DFT results

Li4SnH4 (I4/m, No. 87); DFT (PBEsol) (remark: doubtful); mean distance to the nearest neighbour: 1.964 Å; lattice constant c: 3.778 Å
rock-salt AlSb; DFT (PBE); density of states within about 0.2 eV of the Fermi level: 0.589 states/eV per atom; mean Fermi velocity: 8.778 10⁵ m/s; energy relative to the zinc blende structure: 215.8 meV/atom
Mg2ZnO3 (P3m1, No. 156), -0.8% (0001) biaxial strain; DFT (r2SCAN); hole mass (harmonic mean over directions): 1.094 m_e; energy relative to the unstrained cell: 0.917 meV/atom; mean in-plane stress, positive in tension: -1.560 GPa
NaTl (P4/mmm), Pm-3m order; PET-MAD-S 1.6 (machine-learned potential); volume: 27.0 Å³/atom [experiment: NaTl (Fd-3m): volume 26.19 Å³/atom (diffraction)]
GeTiO4 (Cmmm, No. 65); LDA+U; calculated smallest direct gap: 1.489 eV
Re3Fe3Pt2 (Amm2, No. 38), uniaxial [001] strain of -1.5%; DFT (PBE); magnetic moment: 0.47 μB/atom
Co2OS (P-6m2, No. 187), at p = 5 GPa; DFT (PBEsol) (remark: doubtful); density of states within about 0.2 eV of the Fermi level: 0.585 states/eV per atom
MgIn3 (Pm-3m, No. 221), using the NaIn3 cell parameters; MACE-MPA-0 (machine-learned potential); shear modulus (Hill average): 5.33 GPa; Young's modulus (Hill average): 14.94 GPa; elastic constant C11: 33.49 GPa; elastic constant C12: 21.36 GPa; elastic constant C44: 4.89 GPa; Poisson's ratio (Hill average): 0.402
CdHgZn2Te4 (R3m, No. 160), +1.5% (0001) biaxial strain; DFT (PBEsol); lattice constant a: 4.509 Å; lattice constant c: 43.24 Å; density: 6.244 g/cm³; mean distance to the nearest neighbour: 2.702 Å; shortest distance from Cd to its first shell of neighbours: 2.791 Å; longest distance from Cd to its first shell of neighbours: 2.810 Å
corundum-type Rh2O3, +3% (0001) biaxial strain, out-of-plane dimension fixed; DFT (PBEsol); hole mass (harmonic mean over directions): 1.928 m_e; energy relative to the unstrained cell: 32.30 meV/atom; mean in-plane stress, positive in tension: 15.28 GPa
TiNbN2 (P4/mmm), -2.4% biaxial strain in the (001) plane, other dimensions held; DFT (PBEsol); calculated band gap: 0.00 eV
Zr2Ni2GeSi (Pmn21); MACE-MPA-0 (machine-learned potential); formation energy: -0.85 eV/atom
ordered Sc0.5In0.5N (R-3m, No. 166); DFT (PBE); calculated smallest direct gap: 2.364 eV
ZnS (F-43m, No. 216), at p = 12 GPa; PET-MAD-S 1.6 (machine-learned potential); volume: 17.3 Å³/atom [experiment: ZnS (F-43m) at ambient pressure: volume 19.84 Å³/atom (diffraction)]
MnFe2Co (Pmmm, No. 47), uniaxial [100] strain of -1.5%; DFT (PBE); density of states within about 0.2 eV of the Fermi level: 0.940 states/eV per atom; mean Fermi velocity: 2.630 10⁵ m/s; spin polarisation near the Fermi level: 54.33 %; largest spin moment on one atom: 2.496 μB; energy relative to the unstrained cell: 1.283 meV/atom; uniaxial stress, positive in tension: -2.570 GPa
GaBAs2 (R3m), at 6 GPa; HSE06@PBE; calculated smallest direct gap: 1.086 eV
LaSbV2O8 (I-4m2, No. 119); DFT (r2SCAN); largest spin moment on one atom: 0.000 μB
perovskite KTaO3, ε = -4.5% along [111], all other strain components zero; DFT (r2SCAN); static dielectric constant: 116.9 [experiment: unstrained KTaO3 (cubic, Pm-3m): static permittivity 243]
ordered Zr0.4Ti0.6N (R-3m, No. 166), uniaxial [1-100] strain of -2%; DFT (PBE); volume: 10.5 Å³/atom
Cu2ZnGeTe4 (I-4); AM05; volume: 26.8 Å³/atom
VO2(B), shear strain of +1.8% between the [010] and [001] directions; DFT (PBE); density of states within about 0.4 eV of the Fermi level: 0.384 states/eV per atom; spin polarisation near the Fermi level: 95.17 %; largest spin moment on one atom: 1.271 μB
BaCdMgTeO6 (F-43m, No. 216); DFT (PBEsol); lowest optical phonon at the zone centre (negative if imaginary): -269.3 cm⁻¹
NbSe2, freestanding sheet, +2.4% equibiaxial in-plane strain; DFT-LDA; lowest optical phonon at the zone centre (negative if imaginary): 125.5 cm⁻¹
In3BAs4 (Pm, No. 6), uniaxial [010] strain of +1.5%; DFT (PBE); energy relative to the unstrained cell: 1.149 meV/atom; uniaxial stress, positive in tension: 1.003 GPa